Simulation summary

Calculations on a 2D form of CdCl2-type CoCl$_2$ in R$\bar{3}$m (3 monolayers) with hybrid DFT (HSE06) yield an electron affinity (EA) of 4.42 eV.
With DFT (PBE), we obtain for Ga$_2$O$_3$ in R$\bar{3}$ an atomic volume of 10.6 Å3/atom. In experiments on Ga2O3 (C2/m), the volume is 10.44 Å³/atom (273 K, diffraction).
Calculations on a neutral Sb vacancy (10-fold site) in InAu2BiSb2 in R3m (24-atom cell, from the pure elements) with DFT (PBE) yield a ΔE$_f$ of 0.29 eV.
Calculations on a (001)-oriented rocksalt HfN surface in Fm$\bar{3}$m (13.5 Å slab) with r2SCAN+SOC yield an average DOS within approximately ±0.2 eV of the Fermi level of 0.258 states/eV per atom.
Calculations on a (10$\bar{1}$1)-oriented Fe$_2$Ni$_3$ surface in R$\bar{3}$m (6.4 Å slab) with DFT (PBEsol) yield a total magnetic moment per atom of 1.49 μB/atom.
Calculations on neutral Ga$_{In}$ (site 2 of 3) in In$_3$Ga$_2$As$_5$ in Cm (30 atoms/cell) with DFT (r2SCAN) yield an average nearest-neighbor outward relaxation at the defect site of -0.137 Å and a largest displacement of a host atom of 0.169 Å.
With r2SCAN+rVV10, we obtain for ZnHgTe$_2$ in R3m (remark: doubtful: it includes the strain energy of another functional's geometry) a ΔH$_f$ of -0.31 eV per atom.
Calculations on a (100)-oriented InAl$_6$ surface in C2/m (9.4 Å slab) with DFT (PBE) yield a workfunction of 3.84 eV.